First-principles data

compound & symmetry & system & measured & theory & result \\
\hline
β-GaS & P63/mmc & -1.5% uniaxial strain along [1-100] & unstrained GaS (P63/mmc): volume 21.57 Å³/atom (diffraction) & PET-OMAD-S+D3(BJ) (machine-learned potential) & volume per atom 20.1 Å³/atom \\
Hf2ZrNbO8 & P-4m2, tetragonal & - & - & DFT-PBEsol & lattice parameter a 3.556 Å; c-axis length 10.19 Å; D_calc 8.621 g/cm³; mean distance to the closest neighbouring atom 2.057 Å; shortest O–neighbor distance in the first coordination shell 2.039 Å; longest center-to-vertex distance in the O coordination polyhedron 2.602 Å \\